Simulation summary

colquiriite-type LiCaGaF$_{6}$ by TASK -> theoretical direct–fundamental bandgap difference (TASK) 0.05 eV
lithium orthoantimonate (I4/mmm, no. 139) by r2SCAN meta-GGA -> volume per atom 9 Å³/atom [experiment: Li3SbO4 (P2/c): volume 9.49 Å³/atom (293 K, diffraction)]
Pd$_{3}$HgTlPb (P$\bar{6}$m2, no. 187) by r2SCAN meta-GGA -> line resistivity at 8 nm linewidth and 300 K (square cross-section, r2SCAN) 14.1 μΩ-cm
Li$_{5}$BiO$_{5}$ (C2/m, no. 12) by a calculation of effective masses (r²SCAN on HSE06's structure, without spin-orbit coupling) -> electron effective mass in the lightest direction 0.52 m_0, m*$_{e}$ along the heaviest axis 0.81 m_0, electron density-of-states effective mass 0.59 m_0, interband spacing to the next-higher band at the electron band edge 3.14 eV, closest approach in energy of the next band to the lowest conduction band in the vicinity of the CBM 3.04 eV, magnitude of the exchange splitting of the conduction band edge 0.00 eV
alpha-sodium alanate by HSE06, of the electrons alone, at long wavelengths -> linear birefringence 0.036, n 1.737
AuNa3Te (P4/nmm) by r²SCAN+rVV10 -> volume per atom 27 Å³/atom
ThPo (Pm$\bar{3}$m, no. 221) by r2SCAN meta-GGA -> phonon-limited resistivity at 300 K along the most conductive direction (r2SCAN) 9.95 μΩ-cm, maximum-to-minimum directional resistivity ratio from the r²SCAN functional 1, ρ$_{ph}$(77 K) from Ziman's formula with r2SCAN 2.08 μΩ-cm, phonon-limited (1/ρ)(dρ/dT) at T = 300 K from r2SCAN 0.343 % per K, r2SCAN Drude scattering time τ at 300 K 29.9 fs, plasma energy ħω_p (r2SCAN) 4.06 eV
CaMgGeO$_{4}$ (Pnma, no. 62) by r²SCAN+rVV10 -> volume per atom 13 Å³/atom
potassium bromate (R3m, no. 160) by r²SCAN+rVV10 -> formation energy per atom -0.7 eV/atom [experiment: formation enthalpy -360.2 kJ/mol (298 K)]
In$_{3}$Bi$_{2}$ (P$\bar{3}$m1, no. 164) by anisotropic Eliashberg theory in PBEsol -> anisotropic Eliashberg T$_{c}$ 1.9 K
ScMgGe (Pnma, no. 62), wavelength: 633, thickness: 10 by DFT (PBE) -> metric chroma (C*) 2, total solar absorptance of a smooth, flat surface 47 %, luminous transmittance T$_{lum}$ at a film thickness of 10 nm 21 %, width of the hyperbolic energy window 0.00 eV
α-tetraphosphorus tetrasulfide by r²SCAN+rVV10 with independent particles and HSE06's gap, at 589 nm -> refractive-index anisotropy Δn at 589 nm (when below the direct energy gap) 0.072, refractive index n at 589 nm (below the direct band gap) 2.62
CaNiAs (P-6m2) by r2SCAN meta-GGA -> volume per atom 19 Å³/atom
scheelite-type LiBiF$_{4}$, temperature: 300 by Boltzmann equation in PET-MAD, on a structure that the potential relaxed and DFT didn't -> orientationally averaged κ$_{ph}$ at T = 300 K from the BTE with MLIP force constants 2.15 W/mK, largest eigenvalue of the κ$_{l}$ tensor at 300 K (MLIP + BTE) 2.27 W/mK, Boltzmann-transport lattice thermal conductivity κ$_{l}$ along the poorest-conducting direction at 300 K from a machine-learned force field 2.09 W/mK, max-to-min anisotropy ratio of the phonon thermal conductivity at 300 K from BTE calculations with a machine-learned force field 1.09, direction-averaged LTC in the isotopically pure limit at 300 K (MLP-based phonon BTE) 2.15 W/mK, MLIP-predicted mean relative line width of the phonon modes at 300 K from the Peierls-Boltzmann equation 5.9 %
Ga4Al2O9 (P-3c1) by r2SCAN meta-GGA -> electron density-of-states effective mass 0.31 m_0, electron effective mass in the lightest direction 0.32 m_0, m*$_{e}$ along the heaviest axis 0.32 m_0, interband spacing to the next-higher band at the electron band edge 1.41 eV, hole density-of-states effective mass 7.62 m_0, effective hole mass m$_{h}$* along the direction of smallest mass 2.14 m_0
BaPd2P2 (I4/mmm), wavelength: 633, thickness: 10 by r2SCAN meta-GGA -> smallest principal plasma frequency ħω_p 2.54 eV, median-to-maximum ratio of the plasma frequencies along the three principal axes 1, R(633 nm) 40 %, −ε′/ε″ (633 nm) 0.03, color coordinate L* 67, a* 2